With HSE06, we obtain for monoclinic Ag3CsSe2 (C2/m, #12) a lattice constant a of 16.91 Å, a lattice constant b of 4.480 Å, a lattice constant c of 9.285 Å, a density of 6.299 g/cm³, a mean distance to the nearest neighbour of 2.800 Å and a β of the conventional cell of 112.9 °. Experimentally, Ag3CsSe2 (C2/m) has a = 16.742, b = 4.441, c = 9.097 Å (diffraction, on the paper's own axes).

With r2SCAN+D3(BJ), we obtain for Bi substituting for Te (next to 1 Mo and 2 Nb) in NbMo3Se6Te2 (P1) (1 in 4) a lattice constant a of 3.324 Å, a lattice constant b of 5.841 Å, a lattice constant c of 14.13 Å, a mean distance from the doped site to its 3 nearest neighbours of 2.970 Å and a change in volume per atom of 0.382 %.

With r2SCAN, we obtain for Sn substituting for Si (12-fold site) in Cr2Nb2C3Si (P3m1) (16.7% Sn) a lattice constant a of 3.089 Å, a lattice constant c of 22.47 Å, a mean distance from the doped site to its 12 nearest neighbours of 2.964 Å and a change in volume per atom of 1.357 %.

With r2SCAN, we obtain for Au substituting for Ag in WPd2Ag (P4/mmm) (25% Au) a lattice constant a of 2.783 Å, a lattice constant c of 8.040 Å, a mean distance from the doped site to its 12 nearest neighbours of 2.853 Å and a change in volume per atom of 0.238 %.

Calculations on palladium at the platinum position (site 1 of 7) in monoclinic Al5Pt11 (P2/m, #10) (1 of 22 replaced) with r2SCAN yield a lattice constant a of 5.466 Å, a lattice constant b of 3.915 Å, a lattice constant c of 10.94 Å, a mean distance from the doped site to its 12 nearest neighbours of 2.751 Å and a change in volume per atom of -0.085 %.

With r2SCAN, we obtain for As substituting for Co in PtCoO2 (R-3m) (1 in 7) a lattice constant a of 2.849 Å, a lattice constant c of 17.99 Å, a mean distance from the doped site to its 6 nearest neighbours of 1.889 Å and a change in volume per atom of 2.591 %.

With r2SCAN, we obtain for sulfur at the oxygen position in a sheet of NiO2 (1 of 24 replaced) a lattice constant a of 2.789 Å, a height between the outermost atoms of 2.450 Å, a mean distance from the doped site to its 3 nearest neighbours of 2.178 Å and a change in area per atom of 1.139 %.

Calculations on tetragonal Al15Ir8PbTa8 (I4mm, #107) with r2SCAN yield a lattice constant a of 8.294 Å and a lattice constant c of 14.22 Å.

With r2SCAN, we obtain for rhombohedral Ag4In (R-3m, #166) a lattice constant a of 3.014 Å, a lattice constant c of 35.47 Å, a density of 9.756 g/cm³, a mean distance to the nearest neighbour of 2.903 Å and a shortest distance between two atoms of 2.876 Å.

Calculations on cubic B26InP27 (F-43m, #216) with HSE06 yield a lattice constant a of 13.74 Å.

Calculations on nickel at the rhodium position in tetragonal Al4IrRh (P4/mmm, #123) (1 of 4 replaced) with r2SCAN yield a lattice constant a of 4.247 Å, a lattice constant c of 5.531 Å, a mean distance from the doped site to its 10 nearest neighbours of 2.554 Å and a change in volume per atom of -0.976 %.

With PBEsol, we obtain for orthorhombic BaO6PbTi2 (Amm2, #38) a lattice constant a of 3.914 Å, a lattice constant b of 7.848 Å and a lattice constant c of 8.218 Å.

Calculations on rhombohedral In3Se4 (R-3m, #166) with r2SCAN+D3(BJ) yield a lattice constant a of 3.991 Å and a lattice constant c of 38.37 Å. In experiments on In3Se4 (R-3m), a = 3.964, c = 39.59 Å (layered rhombohedral).

With HSE06+D3, we obtain for monoclinic ordered MoSe0.5S1.5 (Pm, #6) a lattice constant a of 5.482 Å, a lattice constant b of 3.167 Å, a lattice constant c of 6.573 Å, a density of 5.558 g/cm³, a mean distance to the nearest neighbour of 2.401 Å and a β of the conventional cell of 106.1 °.

With r2SCAN, we obtain for cubic Al12Ni (Im-3, #204) a lattice constant a of 7.445 Å, a density of 3.078 g/cm³, a mean distance to the nearest neighbour of 2.675 Å and a shortest distance between two atoms of 2.675 Å.

Calculations on InAlPSb (P3m1) with r2SCAN yield a lattice constant a of 4.218 Å and a lattice constant c of 7.076 Å.